| Formula | Symmetry | System | Functional | Remark | Calculated band gap [eV] | measured |
|---|---|---|---|---|---|---|
| KAsP2O8 | P-3 | - | HSE | - | 5.42 | - |
| mercury gallium fluoride HgGaF4 | P21/c | - | HSE | - | 4.17 | - |
| lithium indium phosphide LiIn2P2 | R-3m | start: r²SCAN | GW (G0W0 from r2SCAN) | - | 1.29 | - |
| NaAgAs2Te4 | C2/m | - | HSE | - | 0.77 | - |
| potassium silver arsenide K3Ag3As2 | R-3m | - | DD-r2SCANH with spin-orbit coupling | - | 1.84 | - |
| Nb3Sb2Se5 | I-43m | - | HSE | - | 1.39 | - |
| lutetium yttrium sulfide LuYS3 | Pnma | - | HSE | - | 1.52 | - |
| wurtzite-stannite Cu2CdGeS4 | Pmn21 | - | DD-r2SCANH with spin-orbit coupling | - | 1.67 | band gap = 2.05 eV (orthorhombic wurtzite-like, quoted from earlier experiment) |
| cesium indium tungsten oxide CsInW2O8 | P-3 | - | HSE | - | 6.28 | - |
| CsRb2I6Br | Cm | - | HSE | - | 2.48 | - |
| HfNbCS2 | P3m1 | - | optB86b-vdW | - | 0.00 | - |
| lithium cadmium zinc phosphide Li4Cd3ZnP4 | P-4m2 | - | HSE | - | 1.62 | - |
| cesium cadmium titanium selenide Cs2CdTiSe4 | Fddd | - | HSE | - | 3.10 | - |
| Pb2TeI2 | P3m1 | - | vdW-DF3-opt2 | - | 1.35 | - |
| Ca3BN3 | P4/mmm | - | HSE | - | 1.43 | - |
| Zn2Al3Sb3Se2 | Imm2 | - | HSE | - | 1.53 | - |
| Li3AlF6 | Pna21 | - | HSE | - | 10.70 | - |
| zinc antimonide ZnSb2 | Pna21 | - | HSE | - | 1.22 | - |
| BaZnAsH | P3m1 | - | HSE | - | 1.82 | - |
| Tl4SiS4 | Cc | - | r2SCAN+rVV10 | - | 2.11 | Tl4SiS4 (phase not stated): band gap = 2.2 eV |
| WSBr4 (tungsten sulfide tetrabromide) | I4 | - | HSE | - | 2.17 | - |
| magnesium aluminum tantalum oxide Mg2AlTaO6 | R3 | - | r2SCAN+rVV10 | - | 5.07 | - |
| cesium gold selenide Cs3Au3Se4 | C2/m | - | HSE | - | 1.49 | - |
| CuC4N3 | Ima2 | - | an optimally tuned hybrid with spin-orbit coupling | - | 4.88 | - |
| thallium iodide TlI5 | P-1 | - | HSE | - | 1.28 | - |
| Nd8Ti8O19Se9 | Pm | - | HSE | 4f levels left out | 1.40 | - |
| thallium bismuth titanium oxide TlBiTi2O6 | I4mm | - | HSE | - | 2.26 | - |
| radium actinium tantalum oxide Ra2AcTaO6 | R-3 | - | DD-r2SCANH with spin-orbit coupling | - | 5.98 | - |
| ErSi | Cmcm | - | r²SCAN | 4f levels left out | 0.00 | - |
| ordered K0.5Na2.5As | R-3m | - | HSE | - | 1.03 | - |
| KY2CuS4 | Cmcm | - | HSE | - | 1.94 | - |
| HgGeTe5 | I-4 | - | HSE | - | 0.86 | - |